Calculated properties

BiIn2O6Y in P-6m2, 2/2 superlattice
functional: DFT (PBEsol)
calculated VBM–CBM gap: 1.20 eV

beta-CuPd
functional: hybrid DFT (HSE06)
calculated VBM–CBM gap: 0.00 eV
measured: band gap 0 eV (metallic, no gap)

CoFeMgNb in P4/mmm, 2/2 superlattice
functional: DFT-LDA
density of states N(E) averaged over approximately EF ± 0.4 eV: 0.621 states/eV per atom

AuIn in P63/mmc
functional: DFT (r2SCAN)
density of states N(E) averaged over approximately EF ± 0.4 eV: 0.402 states/eV per atom
VRH shear modulus G: 11.31 GPa
Young's modulus E in the Hill approximation: 32.50 GPa
single-crystal elastic constant C11: 88.22 GPa
single-crystal elastic constant C12: 84.76 GPa
single-crystal elastic constant C13: 76.50 GPa